Computed values

At the r²SCAN level, a Ge-for-Bi substitution (GeBi) in rhombohedral BiInRbH (space group R3m, #160) (on 1 of 8 sublattice sites) shows an a-axis length of 4.638 angstrom, a lattice parameter c of 20.42 angstrom, an average bond length at the dopant site (3 nearest neighbors) of 2.689 angstrom and a relative change in volume per atom of -2.203 %. According to r²SCAN, monoclinic Pt2ScY (space group P21/m, #11) has an a-axis length of 5.736 angstrom, a lattice parameter b of 4.524 angstrom and a lattice parameter c of 6.572 angstrom. According to r²SCAN, a Mg-for-Ag substitution (MgAg) in tetragonal Ga4CuAg (space group P4/mmm, #123) (on 1 of 4 sublattice sites) has an a-axis length of 4.071 angstrom, a lattice parameter c of 6.438 angstrom, an average bond length at the dopant site (8 nearest neighbors) of 2.768 angstrom and a relative change in volume per atom of 1.703 %. At the HSE level, a S-for-O substitution (SO) in tetragonal MgSeO4 (space group I-4, #82) (on 1 of 16 sublattice sites) shows an a-axis length of 5.463 angstrom, a lattice parameter c of 7.908 angstrom, a mean dopant–nearest-neighbour distance of 2.104 angstrom and a relative change in volume per atom of 2.123 %. At the r²SCAN level, Ir substituting for Ta in Ba4Ta2O9 (space group P63/m) (1 in 4) shows an a-axis length of 6.074 angstrom, a lattice parameter c of 16.46 angstrom, an average bond length at the dopant site (3 nearest neighbors) of 1.922 angstrom and a relative change in volume per atom of -1.237 %. At the r²SCAN level, tetragonal Pt4Mo (space group I4/m, #87) shows an a-axis length of 6.241 angstrom, a lattice parameter c of 3.911 angstrom, a ρ of 19.11 g/cm3, an average nearest-neighbor distance of 2.747 angstrom and an average bond length from Mo to its 12 closest atoms of 2.771 angstrom. According to r2SCAN+D3(BJ), monoclinic Ga4Se3S (space group Cm, #8) has an a-axis length of 16.05 angstrom, a lattice parameter b of 3.712 angstrom, a lattice parameter c of 6.422 angstrom, a ρ of 4.795 g/cm3, an average nearest-neighbor distance of 2.405 angstrom and an angle between the a and c axes of the conventional cell of 97.54 deg. At the HSE level, Sn3PbF12 (space group P4/mmm) (remark: doubtful: the cell's symmetry or starting geometry may have kept it from a lower structure) shows an a-axis length of 6.337 angstrom, a lattice parameter c of 8.700 angstrom, an average bond length from Sn to its 6 closest atoms of 2.146 angstrom and an average bond length from Pb to its 6 closest atoms of 2.436 angstrom. At the r²SCAN level, Sb substituting for Pd in PdSe2 (space group Pa-3) (1 in 8) shows an a-axis length of 6.331 angstrom, an average bond length at the dopant site (6 nearest neighbors) of 2.885 angstrom and a relative change in volume per atom of 4.594 %. At the r²SCAN level, a Cr-for-Nb substitution (CrNb) in orthorhombic W4NbTa3 (space group Pmmm, #47) (on 1 of 4 sublattice sites) shows an a-axis length of 3.214 angstrom, a lattice parameter b of 4.543 angstrom, a lattice parameter c of 9.094 angstrom, an average bond length at the dopant site (8 nearest neighbors) of 2.729 angstrom and a relative change in volume per atom of -1.115 %. According to r²SCAN, rhombohedral VTa4HfC4 (space group R-3m, #166) has an a-axis length of 3.131 angstrom and a lattice parameter c of 44.42 angstrom. According to GGA-PBEsol, a nanosheet of VZrTe4 has an a-axis length of 3.713 angstrom, a lattice parameter b of 6.396 angstrom and a distance between the outermost atomic planes of 3.668 angstrom. At the r²SCAN level, hexagonal W2NbZrN4 (space group P-6m2, #187) shows an a-axis length of 2.943 angstrom, a lattice parameter c of 11.39 angstrom, a ρ of 11.82 g/cm3, an average nearest-neighbor distance of 2.176 angstrom and a shortest interatomic distance of 2.117 angstrom. At the r²SCAN level, Ge substituting for Ga in LaGaAl (space group P63/mmc) (1 in 8) shows an a-axis length of 4.342 angstrom, a lattice parameter c of 9.034 angstrom, an average bond length at the dopant site (3 nearest neighbors) of 2.532 angstrom and a relative change in volume per atom of -0.568 %. At the r²SCAN level, La3Pd2Au3 (space group Cmcm) shows an a-axis length of 4.214 angstrom, a lattice parameter b of 10.68 angstrom, a lattice parameter c of 17.12 angstrom, a ρ of 10.52 g/cm3, an average nearest-neighbor distance of 2.869 angstrom and a shortest interatomic distance of 2.762 angstrom. According to GGA-PBEsol, monoclinic SnSe3 (space group P21/m, #11) has an a-axis length of 5.783 angstrom, a lattice parameter b of 4.090 angstrom, a lattice parameter c of 9.306 angstrom, a ρ of 5.575 g/cm3, an average nearest-neighbor distance of 2.518 angstrom and an angle between the a and c axes of the conventional cell of 105.7 deg. At the HSE level, monoclinic FeRbSe2 (space group C2/c, #15) shows an a-axis length of 7.644 angstrom, a lattice parameter b of 12.32 angstrom and a lattice parameter c of 5.827 angstrom. Measurements on FeRbSe2 (C2/c) find a = 7.476, b = 12.1, c = 5.666 Å (295 K, powder X-ray diffraction, on the paper's own axes). At the r²SCAN level, a S-for-Te substitution (STe) (next to 4 Cd) in monoclinic Hg2Cd3Te5 (space group Cm, #8) (on 1 of 15 sublattice sites) shows an a-axis length of 7.981 angstrom, a lattice parameter b of 23.03 angstrom, a lattice parameter c of 4.610 angstrom, an average bond length at the dopant site (4 nearest neighbors) of 2.593 angstrom and a relative change in volume per atom of -2.149 %. At the GGA-PBEsol level, tetragonal In4Ir5Fe (space group P4/mmm, #123) shows an a-axis length of 3.010 angstrom, a lattice parameter c of 17.51 angstrom, a ρ of 15.45 g/cm3, an average nearest-neighbor distance of 2.730 angstrom and a shortest interatomic distance of 2.580 angstrom. According to r²SCAN, monoclinic Nb16Mg2C9 (space group Cm, #8) (distant dopant pair) has an a-axis length of 11.26 angstrom, a lattice parameter b of 9.418 angstrom, a lattice parameter c of 7.411 angstrom and a d_min(Mg–Mg) of 4.992 angstrom. At the r²SCAN level, a Si-for-Ge substitution (SiGe) (site 3 of 5) in tetragonal ZnTi4Ge7 (space group I-4m2, #119) (dopant: Si, 14.3%) shows an a-axis length of 3.638 angstrom, a lattice parameter c of 28.39 angstrom, an average bond length at the dopant site (8 nearest neighbors) of 2.646 angstrom and a relative change in volume per atom of -1.407 %. At the r²SCAN level, tetragonal Ir6WTa (space group P4/mmm, #123) shows an a-axis length of 5.496 angstrom and a lattice parameter c of 3.881 angstrom. At the r²SCAN level, tetragonal MoV2Si (space group P42/mmc, #131) shows an a-axis length of 4.709 angstrom, a lattice parameter c of 4.840 angstrom, a ρ of 6.990 g/cm3, an average nearest-neighbor distance of 2.434 angstrom and an average bond length from V to its 14 closest atoms of 2.763 angstrom. At the r²SCAN level, an Au-for-Pd substitution (AuPd) in monoclinic GaPdY2 (space group P21/m, #11) (on 1 of 8 sublattice sites) shows an a-axis length of 5.930 angstrom, a lattice parameter b of 4.490 angstrom, a lattice parameter c of 7.511 angstrom, an average bond length at the dopant site (9 nearest neighbors) of 3.006 angstrom and a relative change in volume per atom of 0.518 %. According to r²SCAN, tetragonal MgC2 (space group P42/mnm, #136) has an a-axis length of 3.932 angstrom and a lattice parameter c of 4.921 angstrom. When it is measured, a = 3.92, c = 5.02 Å (tetragonal). At the r2SCAN+D3(BJ) level, TaWS2Se2 (space group P3m1) shows an a-axis length of 3.310 angstrom and a lattice parameter c of 12.65 angstrom. At the r²SCAN level, a Nb-for-W substitution (NbW) (6-fold site) in a sheet of WSTe (on 1 of 12 sublattice sites) shows an a-axis length of 3.382 angstrom, a lattice parameter b of 5.828 angstrom, a distance between the outermost atomic planes of 3.714 angstrom, an average bond length at the dopant site (6 nearest neighbors) of 2.585 angstrom and a relative variation of the area per atom of 0.896 %. At the r²SCAN level, a Mn-for-Cu substitution (MnCu) in chalcopyrite GaCuTe2 (on 1 of 8 sublattice sites) shows an a-axis length of 6.072 angstrom, a lattice parameter c of 12.09 angstrom, an average bond length at the dopant site (4 nearest neighbors) of 2.677 angstrom and a relative change in volume per atom of 1.873 %. At the r²SCAN level, a Zn-for-In substitution (ZnIn) (next to 8 In, 2 La and 2 Y) in tetragonal In6YLa (space group P4/mmm, #123) (on 1 of 24 sublattice sites) shows an a-axis length of 4.683 angstrom, a lattice parameter c of 9.345 angstrom, an average bond length at the dopant site (12 nearest neighbors) of 3.266 angstrom and a relative change in volume per atom of -0.910 %. According to r²SCAN, L12 Ni3Co (space group Pm-3m, #221) has an a-axis length of 3.484 angstrom, a ρ of 9.226 g/cm3, an average nearest-neighbor distance of 2.464 angstrom and an average bond length from Ni to its 12 closest atoms of 2.464 angstrom. At the r²SCAN level, a Co-for-Ni substitution (CoNi) (site 1 of 3) in hexagonal Ni7Ge (space group P-6m2, #187) (dopant: Co, 4.76%) shows an a-axis length of 4.955 angstrom, a lattice parameter c of 4.071 angstrom, an average bond length at the dopant site (12 nearest neighbors) of 2.476 angstrom and a relative change in volume per atom of 0.087 %. At the rVV10 level, trigonal VZrHfS6 (space group P312, #149) shows an a-axis length of 6.187 angstrom, a lattice parameter c of 5.766 angstrom, a ρ of 4.457 g/cm3, an average nearest-neighbor distance of 2.465 angstrom and a mean interlayer distance of 5.766 angstrom.